Simulation summary

## zircon LuVO4, Cd on the Lu site, 1 out of 8
HSE06 results
remark: doubtful: the run may have ended in a false, metastable or unconverged electronic or spin state
calculated maximum bandgap in the neighbourhood of the Fermi energy: 4.270 eV
calculated HOMO-LUMO gap: 0.000 eV
max. atomic spin moment m_s: 0.175 μ_B
lab value: undoped LuVO4 (I41/amd): band gap = 3.8 eV (single crystal)

## ZrSiO4 (I41/amd, no. 141), Be on the Si site, 1 out of 8
HSE06 results
calculated maximum bandgap in the neighbourhood of the Fermi energy: 4.736 eV
total spin moment per cell: 2 μ_B
max. atomic spin moment m_s: 0.382 μ_B
lab value: undoped ZrSiO4 (body-centred tetragonal, I41/amd): band gap = 6.5 eV (approximate experimental value)

## beta-Y2NCl3 (C2/m), I substituting for Cl (site 2 of 3), 1 in 18
RS-DDH results
calculated maximum bandgap in the neighbourhood of the Fermi energy: 3.812 eV
calculated HOMO-LUMO gap: 3.812 eV

## Mg2SeI2, Te on the Se site in a sheet, 1 out of 9
HISS results
calculated maximum bandgap in the neighbourhood of the Fermi energy: 3.893 eV
calculated HOMO-LUMO gap: 3.893 eV

## tialite (Al2TiO5)
BEEF-vdW results
calculated maximum bandgap in the neighbourhood of the Fermi energy: 3.129 eV
calculated HOMO-LUMO gap: 3.129 eV

## Ga7P3As4 (R3m)
HSE12s results
calculated maximum bandgap in the neighbourhood of the Fermi energy: 1.738 eV
calculated HOMO-LUMO gap: 1.738 eV

## ZnGaAlSe3Te (P1, no. 1), Sb on the Te site, 1 out of 5
HSE06 results
calculated maximum bandgap in the neighbourhood of the Fermi energy: 1.185 eV
calculated HOMO-LUMO gap: 1.185 eV
total spin moment per cell: 1 μ_B
max. atomic spin moment m_s: 0.347 μ_B

## In3Ga5N8 (Cm, no. 8), neutral N vacancy (site 4 of 6), periodic cell with 32 atoms
PBEsol results
calculated maximum bandgap in the neighbourhood of the Fermi energy: 1.593 eV
calculated HOMO-LUMO gap: 0.000 eV

## MgCd4Zn2Te7 (Imm2), Hg substituting for Zn (site 1 of 2), 1 in 4
DD-r2SCANH results
calculated maximum bandgap in the neighbourhood of the Fermi energy: 1.802 eV
calculated HOMO-LUMO gap: 1.802 eV

## orthorhombic PbCl2, Tl on the Pb site, 1 out of 8
r²SCAN results
calculated maximum bandgap in the neighbourhood of the Fermi energy: 3.143 eV
calculated HOMO-LUMO gap: 0.280 eV
lab value: PbCl2 (Pnma): band gap = 4.86 eV (probably a direct gap, at an unstated temperature, from optical spectra, on microcrystals embedded in NaCl)

## CdHg2Zn2S5 (R3m, no. 160), Al on the Cd site, 1 out of 4
r²SCAN results
calculated maximum bandgap in the neighbourhood of the Fermi energy: 0.521 eV
calculated HOMO-LUMO gap: 0.000 eV

## TiSn3S8 (P3m1, no. 156), As on the S site (site 6 of 8), 1 out of 24
HSE06+D3(BJ) results
remark: doubtful: the k-mesh, or the interpolation on it, may be too coarse
calculated maximum bandgap in the neighbourhood of the Fermi energy: 0.879 eV
total spin moment per cell: 0.000 μ_B
max. atomic spin moment m_s: 0.000 μ_B

## Cd3Zn2Se4Te (Cm, no. 8), neutral Se-on-Cd antisite defect (site 2 of 3), periodic cell with 30 atoms
B1WC results
calculated maximum bandgap in the neighbourhood of the Fermi energy: 1.040 eV
calculated HOMO-LUMO gap: 1.040 eV

## Hg3ZrSe2Cl6 (P21/c, no. 14), Ga on the Hg site (site 1 of 2), with 16.7% gallium
HSE06+D3(BJ) results
remark: doubtful: a hybrid seldom loses a moment, so this one has probably kept a false state from its start
calculated maximum bandgap in the neighbourhood of the Fermi energy: 2.505 eV
calculated HOMO-LUMO gap: 0.000 eV
total spin moment per cell: 0.000 μ_B
max. atomic spin moment m_s: 0.000 μ_B

## In7GaP5As3 (P3m1, no. 156)
HSE06 results
calculated maximum bandgap in the neighbourhood of the Fermi energy: 0.880 eV
calculated HOMO-LUMO gap: 0.880 eV

## Rb3LuF6 (C2/m, no. 12), Br on the F site (3-fold site), 1 out of 18
HSE06 results
calculated maximum bandgap in the neighbourhood of the Fermi energy: 6.469 eV
calculated HOMO-LUMO gap: 6.469 eV

## HfZr2N2O3 (Cm, no. 8), neutral Zr-on-Hf antisite defect (next to 3 N and 3 O), periodic cell with 32 atoms
HSE06 results
calculated maximum bandgap in the neighbourhood of the Fermi energy: 4.132 eV
calculated HOMO-LUMO gap: 4.132 eV

## Ba2SrCaSe4 (P2/m), As substituting for Se (next to 3 Ba, 2 Ca and 1 Sr), 1 in 24
HSE06 results
calculated maximum bandgap in the neighbourhood of the Fermi energy: 1.170 eV
calculated HOMO-LUMO gap: 1.111 eV
total spin moment per cell: 1 μ_B

## Cd2SPo (I-42d, no. 122)
r2SCANh results
calculated maximum bandgap in the neighbourhood of the Fermi energy: 0.852 eV
calculated HOMO-LUMO gap: 0.852 eV

## K2MgC2O6 (R-3m, no. 166), Ga on the Mg site, 1 out of 4
rev-vdW-DF2 results
remark: doubtful
calculated maximum bandgap in the neighbourhood of the Fermi energy: 2.139 eV

## Mg2Zn3S4Se (Imm2), neutral S vacancy (site 4 of 4), 30-atom cell
r2SCAN+D4 results
calculated maximum bandgap in the neighbourhood of the Fermi energy: 2.418 eV
calculated HOMO-LUMO gap: 2.418 eV

## CaCr2Se4 (P2/m, no. 10), S on the Se site (4-fold site), 1 out of 16
r²SCAN results
calculated maximum bandgap in the neighbourhood of the Fermi energy: 0.691 eV
calculated HOMO-LUMO gap: 0.691 eV

## SrLaCuSe3 (P-1, no. 2), neutral Cu vacancy, periodic cell with 36 atoms
PBEsol+D3 results
calculated maximum bandgap in the neighbourhood of the Fermi energy: 0.813 eV
calculated HOMO-LUMO gap: 0.000 eV

## AgFeI4 (I-4, no. 82)
HSE06 results
remark: not the ground state
calculated maximum bandgap in the neighbourhood of the Fermi energy: 1.668 eV
calculated HOMO-LUMO gap: 1.668 eV
max. atomic spin moment m_s: 3.809 μ_B